Hf3Ta2Ge3 (P6_3/mcm, no. 193), face: (1 0 0) | PBEsol | E_surf of the energetically most favourable (100) termination: 1.90 J/m^2 | Φ_(100) (most stable termination): 3.58 eV
LaNi2Ga5 (Immm, no. 71) | the RPA on formation and cohesion (on r²SCAN's orbitals) | ACFDT-RPA formation energy: -0.55 eV/atom
OsRh36Sn23 (R3) | r2SCAN | ΔH_f: -0.30 eV/atom
Mg3ZnTe4 (P-43m, no. 215) | r²SCAN with spin-orbit coupling | valley splitting at the valence band maximum (r2SCAN): 0.000 meV
Ag16Hg7RuSi8O32 (P1, no. 1) | r²SCANh | theoretical density: 7.29 g/cm³ | decomposition energy ΔE_d (compound minus competing phases): 95 meV/atom
RhTaO4 (I4_1md, no. 109) | r2SCAN | B_0: 249 GPa
Co7Ir3 (113) (Amm2, no. 38) | r2SCAN | surface energy γ: 2.38 J/m^2
ZrTa3N6 (P21/m) | PBEsol | cell volume per atom: 10.8 Å^3/atom
ScMn2Pt9 (P4/mmm, no. 123) | r2SCAN | lowest formation energy of an A_B + B_A antisite defect pair: 0.10 eV
Cd2PCl2 (P2_1/c, no. 14) | r²SCAN+rVV10 | theoretical density: 4.56 g/cm³ | decomposition energy ΔE_d (compound minus competing phases): 5 meV/atom | atomization energy per atom: 2.69 eV/atom
TlIn5Se7 (P2_1/m, no. 11) | r²SCAN+rVV10 | modulus of rigidity: 22 GPa | E-modulus: 56 GPa
BiInTe2 (0001) (R-3m, no. 166) | the study of adsorption in HSE06+D4 (starting from r²SCAN+rVV10's structures) (remark: at this coverage) | hydrogen adsorption energy E_ads at the HSE06-D4 level: 0.89 eV
Cd5ZnO6 (C2/m), interstitial H | r2SCAN (remark: may include the filling of a band) | H binding energy (one added atom): -0.10 eV
La3YO6 (R-3, no. 148) | HSE06 | calculated minimum direct band gap: 5.38 eV
BiGa2S4 (P4/nnc, no. 126) | r2SCAN | modulus of rigidity: 20 GPa | E-modulus: 47 GPa
ZnInAsTe (11-20) (R3m, no. 160), sites: 1 | the study of adsorption in the RPA (on RPBE's orbitals and r²SCAN's structures) | RPA adsorption energy of H: 0.63 eV
Ho2HgO4 (C2/m, no. 12) | r2SCAN | theoretical density: 9.71 g/cm³ | decomposition energy ΔE_d (compound minus competing phases): -15 meV/atom
ZnSn2O5 (Cmcm, no. 63) | an optimally tuned hybrid with spin-orbit coupling | calculated band gap: 3.60 eV
YPdZn (P-62m, no. 189) | r2SCAN | cell volume per atom: 19.5 Å^3/atom
Mn3Fe (100) (Immm, no. 71) | r2SCAN | surface energy γ: 1.81 J/m^2
Zr2CuAl5 (Pbam, no. 55) | r2SCAN | transport spin polarisation P_t (negative for minority spin): 0.00 % | lowest intraband plasma frequency over all polarization directions: 4.78 eV | maximum directional plasma frequency ω_p,max: 4.86 eV | ρλ figure of merit: 17.2 10⁻¹⁶ Ω m² | best-axis ρλ product: 15.9 10⁻¹⁶ Ω m² | resistivity times electron mean free path along the axis where the product is largest: 18.4 10⁻¹⁶ Ω m²
Pt3Ge2 (Cmcm) | PBEsol | cell volume per atom: 16.0 Å^3/atom [experimental value: Pt3Ge2 (Pnma): volume 15.83 Å³/atom (diffraction)]
FeRh7 (P4_332, no. 212) | r2SCAN | magnetic moment: 0.00 Bohr magnetons per atom
β-GaS (P63/mmc) | optB86b-vdW | ΔH_f: -0.68 eV/atom [experimental value: formation enthalpy -209.2 kJ/mol (hexagonal, 298 K)]
Ag3MnF7 (Cm, no. 8) | r²SCAN+rVV10 | cell volume per atom: 13.3 Å^3/atom
Hf4ZrN6 (Cmcm, no. 63) | r2SCAN | cell volume per atom: 11.9 Å^3/atom
AgCSO3F3 (R-3), carriers: electrons | HSE06 | minimum eigenvalue of the electron effective mass tensor at the HSE06 level: 0.81 mₑ | assured HSE06 electron DOS effective mass: 1.80 mₑ | n-type Fermi surface complexity factor N_v*K* from HSE06: 1.8 | assured electron complexity factor (HSE06): 1.8 | minimum vertical separation between the two lowest conduction bands near the CBM (HSE06): 2.85 eV | smallest HSE06 direct gap between the first and second conduction bands near the band edge (up to 5 eV): 2.85 eV
MgAu7 (Fm-3m) | r²SCAN+rVV10 | magnetic moment: 0.00 Bohr magnetons per atom
In3AsP2 (Cc, no. 9) | QSGW with the vertex | quasiparticle band gap from QSGW including vertex corrections: 1.18 eV | smallest direct gap in vertex-corrected quasiparticle self-consistent GW: 1.18 eV
Ba19In9N9 (110) (C2/m, no. 12) | r²SCAN+rVV10 (remark: perhaps lowered by a distortion) | surface energy γ: 0.58 J/m^2
Sc2SiO5 (C2/c, no. 15) | the study of doping limits (r²SCAN, against HSE06's band edges) | E_pin(p-type) − E_VBM: 1.07 eV
Cu5Au6In (001) (P2/m, no. 10) | RPBE | H adsorption energy (RPBE): 0.09 eV | O adsorption energy (RPBE): 1.37 eV | RPBE adsorption energy difference E_ads(H) − E_ads(O): -1.28 eV